Computed values

Within Boltzmann equation in r2SCAN, CuCd2GaTe4 (space group I-42m) is found to have an off-diagonal fraction κ_OD/κ_L at room temperature (BTE, r2SCAN) of 2.26 %, a lattice thermal conductivity anisotropy ratio κ_max/κ_min at room temperature (BTE, r2SCAN) of 1.09, a smallest principal value of the lattice thermal conductivity tensor at room temperature from the Boltzmann transport equation with r²SCAN of 4.10 W/mK, a mean relative phonon linewidth at room temperature (BTE, r2SCAN) of 1.75 % and an average lattice thermal conductivity at room temperature (r2SCAN) of 4.3 W/mK.

Within Boltzmann equation in r2SCAN+rVV10, matlockite-type bismuth oxide iodide is found to have an off-diagonal fraction κ_OD/κ_L at room temperature (BTE, r2SCAN) of 4.15 %, a lattice thermal conductivity anisotropy ratio κ_max/κ_min at room temperature (BTE, r2SCAN) of 6.54, a smallest principal value of the lattice thermal conductivity tensor at room temperature from the Boltzmann transport equation with r²SCAN of 0.57 W/mK, a mean relative phonon linewidth at room temperature (BTE, r2SCAN) of 4.14 % and an average κ_lat (r2SCAN+vdW, 300 K) of 2.67 W/mK.

monoclinic InBiS (space group No. 12) was studied in Boltzmann equation in r2SCAN+rVV10, where its off-diagonal fraction κ_OD/κ_L at room temperature (BTE, r2SCAN) equals 1.39 %, its lattice thermal conductivity anisotropy ratio κ_max/κ_min at room temperature (BTE, r2SCAN) equals 6.25, its lowest directional κ_L at room temperature (r2SCAN+vdW) equals 0.99 W/mK, its mode-averaged phonon linewidth normalized by frequency at room temperature in r2SCAN with van der Waals corrections equals 1.5 % and its average lattice thermal conductivity at room temperature from the Boltzmann transport equation with r2SCAN equals 3.06 W/mK.

LiScS2 (space group R-3m) was studied in Boltzmann equation in r2SCAN, where its off-diagonal fraction κ_OD/κ_L at room temperature (BTE, r2SCAN) equals 3.69 %, its lattice thermal conductivity anisotropy ratio κ_max/κ_min at room temperature (BTE, r2SCAN) equals 2.81, its smallest principal value of the lattice thermal conductivity tensor at room temperature from the Boltzmann transport equation with r²SCAN equals 2.42 W/mK, its mean relative phonon linewidth at room temperature (BTE, r2SCAN) equals 5.43 % and its average lattice thermal conductivity at room temperature from the Boltzmann transport equation with r2SCAN equals 5.35 W/mK.

tetragonal Al2GeTe (space group No. 122) was studied in Boltzmann equation in r2SCAN, where its off-diagonal fraction κ_OD/κ_L at room temperature (BTE, r2SCAN) equals 1.00 %, its κ_L,max/κ_L,min (r2SCAN, 300 K) equals 1.06, its smallest principal value of the lattice thermal conductivity tensor at room temperature calculated with the r²SCAN functional equals 21.46 W/mK, its r2SCAN average phonon linewidth-to-frequency ratio at room temperature equals 0.7 % and its average lattice thermal conductivity at room temperature from the Boltzmann transport equation with r2SCAN equals 22.35 W/mK.

Within Boltzmann equation in r2SCAN, orthorhombic SnHfO4 (space group No. 65) is found to have an off-diagonal fraction κ_OD/κ_L at room temperature (BTE, r2SCAN) of 1.01 %, a lattice thermal conductivity anisotropy ratio κ_max/κ_min at room temperature (BTE, r2SCAN) of 1.84, a smallest principal value of the lattice thermal conductivity tensor at room temperature from the Boltzmann transport equation with r²SCAN of 25.41 W/mK, a mean relative phonon linewidth at room temperature (BTE, r2SCAN) of 1.04 % and an average lattice thermal conductivity at room temperature (r2SCAN) of 33.1 W/mK.

orthorhombic GaGeI (space group No. 63) was studied in Boltzmann equation in r2SCAN+rVV10, where its off-diagonal fraction κ_OD/κ_L at room temperature (BTE, r2SCAN) equals 0.76 %, its lattice thermal conductivity anisotropy ratio κ_max/κ_min at room temperature (BTE, r2SCAN) equals 13.34, its smallest principal value of the lattice thermal conductivity tensor at room temperature from the Boltzmann transport equation with r²SCAN equals 0.75 W/mK, its mean relative phonon linewidth at room temperature (BTE, r2SCAN) equals 1.11 %, its average lattice thermal conductivity at room temperature from the Boltzmann transport equation with r2SCAN equals 5.63 W/mK and its direction-averaged lattice thermal conductivity κ_L for 20 nm grains at room temperature from dispersion-corrected r2SCAN equals 2.42 W/mK.

orthorhombic AlCa3As3 (space group No. 62) was studied in Boltzmann equation in r2SCAN, where its off-diagonal fraction κ_OD/κ_L at room temperature (BTE, r2SCAN) equals 9.85 %, its lattice thermal conductivity anisotropy ratio κ_max/κ_min at room temperature (BTE, r2SCAN) equals 2.42, its smallest principal value of the lattice thermal conductivity tensor at room temperature from the Boltzmann transport equation with r²SCAN equals 1.52 W/mK, its mean relative phonon linewidth at room temperature (BTE, r2SCAN) equals 1.36 % and its average lattice thermal conductivity at room temperature (r2SCAN) equals 2.33 W/mK.

orthorhombic Cd2MgS3 (space group No. 36) was studied in Boltzmann equation in r2SCAN+rVV10, where its off-diagonal fraction κ_OD/κ_L at room temperature (BTE, r2SCAN) equals 1.32 %, its lattice thermal conductivity anisotropy ratio κ_max/κ_min at room temperature (BTE, r2SCAN) equals 1.23, its smallest principal value of the lattice thermal conductivity tensor at room temperature from the Boltzmann transport equation with r²SCAN equals 5.64 W/mK, its mean relative phonon linewidth at room temperature (BTE, r2SCAN) equals 1.31 % and its average κ_lat (r2SCAN+vdW, 300 K) equals 6.2 W/mK.

rhombohedral Cd5Te4S (space group No. 160) was studied in Boltzmann equation in r2SCAN, where its off-diagonal fraction κ_OD/κ_L at room temperature (BTE, r2SCAN) equals 2.96 %, its lattice thermal conductivity anisotropy ratio κ_max/κ_min at room temperature (BTE, r2SCAN) equals 1.04, its smallest principal value of the lattice thermal conductivity tensor at room temperature from the Boltzmann transport equation with r²SCAN equals 3.51 W/mK, its mean relative phonon linewidth at room temperature (BTE, r2SCAN) equals 3.14 % and its average lattice thermal conductivity at room temperature from the Boltzmann transport equation with r2SCAN equals 3.61 W/mK.

Within Boltzmann equation in r2SCAN, monoclinic NbTlO4 (space group No. 13) is found to have an off-diagonal fraction κ_OD/κ_L at room temperature (BTE, r2SCAN) of 7.49 %, a lattice thermal conductivity anisotropy ratio κ_max/κ_min at room temperature (BTE, r2SCAN) of 2.06, a smallest principal value of the lattice thermal conductivity tensor at room temperature from the Boltzmann transport equation with r²SCAN of 3.35 W/mK, a mean relative phonon linewidth at room temperature (BTE, r2SCAN) of 2.40 % and an average lattice thermal conductivity at room temperature (r2SCAN) of 5.21 W/mK.

rhombohedral MoCa3O6 (space group No. 148) was studied in Boltzmann equation in r2SCAN, where its off-diagonal fraction κ_OD/κ_L at room temperature (BTE, r2SCAN) equals 7.53 %, its lattice thermal conductivity anisotropy ratio κ_max/κ_min at room temperature (BTE, r2SCAN) equals 1.13, its smallest principal value of the lattice thermal conductivity tensor at room temperature from the Boltzmann transport equation with r²SCAN equals 6.00 W/mK, its r2SCAN average phonon linewidth-to-frequency ratio at room temperature equals 2.0 % and its average lattice thermal conductivity at room temperature (r2SCAN) equals 6.5 W/mK.

tetragonal ZnCdTe2 (space group No. 122) was studied in Boltzmann equation in r2SCAN+rVV10, where its off-diagonal fraction κ_OD/κ_L at room temperature (BTE, r2SCAN) equals 2.07 %, its lattice thermal conductivity anisotropy ratio κ_max/κ_min at room temperature (BTE, r2SCAN) equals 1.09, its smallest principal value of the lattice thermal conductivity tensor at room temperature from the Boltzmann transport equation with r²SCAN equals 5.07 W/mK, its mean relative phonon linewidth at room temperature (BTE, r2SCAN) equals 1.50 % and its average κ_lat (r2SCAN+vdW, 300 K) equals 5.36 W/mK. Experiment gives Cd0.5Zn0.5Te (alloy, F-43m) a thermal conductivity of 2.473 W/(m K) (295 K, photopyroelectric diffusivity and effusivity).

Within Boltzmann equation in r2SCAN, Be2PN3 (space group Cmc21) is found to have an off-diagonal fraction κ_OD/κ_L at room temperature (BTE, r2SCAN) of 0.17 %, a lattice thermal conductivity anisotropy ratio κ_max/κ_min at room temperature (BTE, r2SCAN) of 1.42, a smallest principal value of the lattice thermal conductivity tensor at room temperature from the Boltzmann transport equation with r²SCAN of 96.47 W/mK, a mean relative phonon linewidth at room temperature (BTE, r2SCAN) of 0.20 % and an average lattice thermal conductivity at room temperature (r2SCAN) of 115.0 W/mK.

InNbO4 (space group P2/c) was studied in Boltzmann equation in r2SCAN+rVV10, where its off-diagonal fraction κ_OD/κ_L at room temperature (BTE, r2SCAN) equals 3.66 %, its lattice thermal conductivity anisotropy ratio κ_max/κ_min at room temperature (BTE, r2SCAN) equals 1.77, its smallest principal value of the lattice thermal conductivity tensor at room temperature from the Boltzmann transport equation with r²SCAN equals 7.33 W/mK, its mean relative phonon linewidth at room temperature (BTE, r2SCAN) equals 1.66 %, its average lattice thermal conductivity at room temperature from the Boltzmann transport equation with r2SCAN equals 10.39 W/mK and its direction-averaged lattice thermal conductivity κ_L for 20 nm grains at room temperature from dispersion-corrected r2SCAN equals 4.31 W/mK.

In4GeSe4 (space group Pa-3) was studied in Boltzmann equation in r2SCAN, where its off-diagonal fraction κ_OD/κ_L at room temperature (BTE, r2SCAN) equals 5.91 %, its lattice thermal conductivity anisotropy ratio κ_max/κ_min at room temperature (BTE, r2SCAN) equals 1.00, its smallest principal value of the lattice thermal conductivity tensor at room temperature from the Boltzmann transport equation with r²SCAN equals 2.85 W/mK, its mean relative phonon linewidth at room temperature (BTE, r2SCAN) equals 0.97 % and its average lattice thermal conductivity at room temperature (r2SCAN) equals 2.85 W/mK.